[PBEsol + SOC] ZrSn2 [Fddd]: ρ (I ∥ a) at 300 K = 14 micro-ohm cm, b-axis resistivity at 300 K = 17 micro-ohm cm, electrical resistivity along the c axis at 300 K = 16 micro-ohm cm
[r²SCAN] La2RhN3 [Immm]: ρ (I ∥ a) at 300 K = 120 micro-ohm cm, b-axis resistivity at 300 K = 6.4 micro-ohm cm, electrical resistivity along the c axis at 300 K = 180 micro-ohm cm
[r²SCAN] SmPdIn [P-62m]: ρ (I ∥ a) at 300 K = 100 micro-ohm cm, electrical resistivity along the c axis at 300 K = 42 micro-ohm cm
[r²SCAN] ScPtIn [P-62m]: ρ (I ∥ a) at 300 K = 72 micro-ohm cm, electrical resistivity along the c axis at 300 K = 32 micro-ohm cm
[r²SCAN] ErCoC2 [Amm2]: ρ (I ∥ a) at 300 K = 41 micro-ohm cm, b-axis resistivity at 300 K = 72 micro-ohm cm, electrical resistivity along the c axis at 300 K = 56 micro-ohm cm
[r²SCAN] RuB2 [Pmmn]: ρ (I ∥ a) at 300 K = 28 micro-ohm cm, b-axis resistivity at 300 K = 23 micro-ohm cm, electrical resistivity along the c axis at 300 K = 39 micro-ohm cm; vs measured: resistivity 22.5 μΩ cm (orthorhombic layered, puckered boron honeycomb, 315 K, electrical transport)
[r²SCAN] Y4ZnS3 [I4/mmm]: ρ (I ∥ a) at 300 K = 39 micro-ohm cm, electrical resistivity along the c axis at 300 K = 31 micro-ohm cm
[r²SCAN] ZrIn2 [I41/amd]: ρ (I ∥ a) at 300 K = 22 micro-ohm cm, electrical resistivity along the c axis at 300 K = 29 micro-ohm cm